We ran r2SCAN on Ag2SrGeS4 [Pmn21] (+1.5% isotropic strain within the (100) plane) and found that its hole conductivity effective mass (directional harmonic mean) is 0.930 m₀, its total energy per atom referenced to zero strain is 0.952 meV/atom and its mean biaxial stress (tension positive) is 0.447 GPa.
We ran OFR2 on PbHgSe [P3m1] and found that its V/N is 29.1 A^3/atom.
We ran evGW0@r²SCAN on Al2In3P3Sb2 [Imm2] (-1% strain applied along the [100] axis) and found that its calculated minimum direct band gap is 1.230 eV.
When ScYO4 [Cm] (+1% equibiaxial strain in (001), other strain components zero) is calculated with rSCAN, the electron effective mass is 1.61 m₀.
When carbon dioxide [P42/mnm] (pressure: 1 GPa) is calculated with DD-RSH-CAM, the calculated E_g is 12.18 eV.
We ran r²SCAN+D3(BJ) on Y2MgTe4 [R-3m] and found that its ρ is 5.282 g/cc, its avg. NN distance r_NN is 2.968 angstrom, its lattice parameter a is 4.311 angstrom, its lattice constant c is 41.75 angstrom and its mean distance between the yttrium site and the 6 closest atoms is 3.091 angstrom.
We ran r2SCAN on In2Cu2Ni2TiHf [P-4m2] (ordered P-4m2 structure with 33% unlike-atom pairs) and found that its calculated E_g is 0.00 eV.
We ran LDA on TlK2CsCl4 [P2/m] and found that its electron effective mass is 0.64 m₀.
We ran PBEsol on Au2Pd3Ti [Cmmm] and found that its bulk modulus K is 193 GPa.
We ran PET-OMAD-S (machine-learned potential) on SrMoWS6 [C2/m] and found that its V/N is 23.0 A^3/atom.
When Al2NiCo3 [Cm] is calculated with PBEsol+DMFT, the long-time d-shell moment in the paramagnet (maximum over sites) is 0.612 Bohr magnetons, the instantaneous d-shell moment (maximum over sites) is 1.528 Bohr magnetons and the quasiparticle mass enhancement is 1.829.
We ran PBEsol on tantalum(V) oxide [C2/m] (pressure: 6 GPa) and found that its V/N is 13.1 A^3/atom. In the lab, Ta2O5 (Pmmm) at ambient pressure shows a volume of 12.73 Å³/atom (diffraction).